We ran MACE-MPA-0 (machine-learned potential) on PdCo$_2$RuSi$_8$ [P2/m, no. 10] and found that its volume is 14.3 Å³ per atom. We ran GGA-PBE on Ag$_2$La [P6/mmm, no. 191] and found that its volume is 25.0 Å³ per atom. We ran PET-OMat-S (machine-learned potential) on ZnSiPSb [Pmm2, no. 25] and found that its volume is 23.5 Å³ per atom. When InAuO$_2$ [P4mm, no. 99] is calculated with LDA, the volume is 13.1 Å³ per atom. When Sn$_2$ZnNi [P$\bar{3}$m1, no. 164] is calculated with GGA-PBEsol, the volume is 18.7 Å³ per atom. When B2 MgLa is calculated with MACE-MPA-0 (machine-learned potential), the volume is 31.2 Å³ per atom. In experiments on it, the volume is 31.29 Å³/atom (diffraction). We ran GGA-PBE on HgCd$_3$Te$_4$ [Pm, no. 6] and found that its volume is 36.4 Å³ per atom. When SnGeSi6O16 [C2] (+1% biaxial strain in the (010) plane) is calculated with rigid-ion Morse (force field), the volume is 15.2 Å³ per atom. We ran GFN1-xTB (tight binding) on Zr$_3$HfS$_8$ [P4/mmm, no. 123] (at 5 GPa) and found that its volume is 19.4 Å³ per atom. We ran GGA-PBE on NiY$_3$B$_4$ [Immm, no. 71] and found that its volume is 15.6 Å³ per atom. When In$_2$PI [P3m1, no. 156] is calculated with PBE+D3(BJ), the volume is 28.7 Å³ per atom. When NaHZnP$_2$O$_7$ [P$\bar{1}$, no. 2] is calculated with GGA-PBE, the volume is 11.3 Å³ per atom. In the lab, NaHZnP2O7 (P-1) shows a volume of 10.75 Å³/atom (diffraction).